Calculated properties

| compound | symmetry | functional | ε_elec from r2SCAN | lab value |
|---|---|---|---|---|
| zinc blende CuCl | - | r²SCAN | 4.50 | electronic permittivity 3.57 (square of refractive index) |
| CsLuSiS4 | P212121 | r²SCAN | 4.34 | - |
| rhombohedral SiAsH | R3̄ | r²SCAN | 7.43 | - |
| orthorhombic TiSi₂O₆ | Fdd2 | r²SCAN | 2.45 | - |
| trigonal Na₂GeP₂S₆ | P312 | r²SCAN | 5.38 | - |
| orthorhombic NaTaWO₆ | Ima2 | r²SCAN | 4.06 | - |
| orthorhombic La₂MgO₄ | Cmce | r²SCAN | 4.46 | - |
| hexagonal BaAlBO₄ | P6₃ | r²SCAN | 3.01 | - |
| orthorhombic CdScInS₄ | Imma | r²SCAN | 6.48 | - |
| Tl2PdF6 | Fm-3m | r²SCAN | 2.98 | - |
| monoclinic SnBr₂ | C2/m | r²SCAN | 5.78 | - |
| tetragonal CsAlF₄ | I4₁/a | r²SCAN | 1.88 | - |
| trigonal Tl₂SiCl₆ | P3̄m1 | r²SCAN | 3.77 | - |
| CsSbS2 | C2/c | r²SCAN | 4.34 | - |
| hexagonal LaAcCl₆ | P6̄ | r²SCAN | 3.42 | - |
| rock salt RbF | - | r²SCAN | 2.01 | electronic permittivity 1.9 (table mostly at 300 K) |
| AlPO4 | I-4 | r²SCAN | 1.80 | AlPO4 (P3221): electronic permittivity 2.32 (in the basal plane, optical value quoted from Weber's handbook) |
| triclinic KHCO₃ | P1̄ | r²SCAN | 2.24 | - |
| RbAuSe2 | P4/mbm | r²SCAN | 6.68 | - |
| hexagonal Sr₄OBr₆ | P6₃mc | r²SCAN | 3.31 | - |
| orthorhombic Rb₂Se₃ | Cmc2₁ | r²SCAN | 5.08 | - |
| tetragonal BeIn₂S₄ | I4̄ | r²SCAN | 5.56 | - |
| triclinic SnP₂Se₂S₄ | P1 | r²SCAN | 7.44 | - |
| trigonal K₃YV₂O₈ | P3̄m1 | r²SCAN | 3.15 | - |